DFT results

Crystal & Symmetry & Case & Functional & Calculated band gap E$_g$ [eV] & measured \\
\hline
monoclinic As1 B3 In1 P3 & Cm, #8 & - & DFT-HSE06 & 0.5 & - \\
monoclinic As5 B6 Sb1 & Cm, #8 & - & GFN1-xTB (tight binding) & 1.0 & - \\
monoclinic Ge3 Pb1 S1 Se3 & Cm, #8 & uniaxial strain ∥ [010]: -2.25%, transverse dimensions constant & vdW-DF2 & 0.7 & - \\
rock-salt SnTe & Fm-3m & +1% uniaxial strain along [111] & DFT-HSE06 & 0.2 & unstrained SnTe (Fm-3m): band gap = 0.18 eV \\
scheelite-type PbWO$_4$ & - & uniaxial strain ∥ [001]: +1%, transverse dimensions constant & v2-sregTM & 3.5 & unstrained PbWO4 (I41/a): band gap = 4.7 eV (thermoluminescence and photocurrent) \\
monoclinic Cs2 Pb1 S4 Zn2 & C2/m, #12 & +0.8% isotropic strain within the (001) plane & DFT-PBEsol & 1.5 & - \\
orthorhombic Ru1 Ta5 & Cmmm, #65 & +3% shear deformation between [010] and [100] & rVV10 & 0.0 & - \\
tetragonal Cu2 O4 Zn1 & I4$_1$/a, #88 & -1.2% isotropic strain within the (001) plane & DFT-PBEsol & 0.6 & - \\
trigonal Hf1 Pt2 S2 Se4 & P3m1, #156 & -0.8% isotropic strain within the (0001) plane & HSE06+D3 & 0.8 & - \\
PtNi3SiGe & P-6m2 & - & DFT-HSE06 & 0.0 & - \\
Pd6CuAl2 & Fmmm & - & DFT-HSE06 & 0.0 & - \\
Sc3CP & Cmcm & - & BLYP & 0.0 & - \\
orthorhombic Ba4 O11 Zr4 & Amm2, #38 & - & HSE12 & 1.1 & - \\
trigonal Au3 Pd1 Sn6 & P3m1, #156 & - & optB86b-vdW & 0.0 & - \\
orthorhombic S2 Se1 Sn2 Te1 & Pmc2$_1$, #26 & - & r²SCAN+rVV10 & 0.0 & - \\
orthorhombic B4 N5 Sc1 & Imm2, #44 & - & DFT-HSE06 & 1.2 & - \\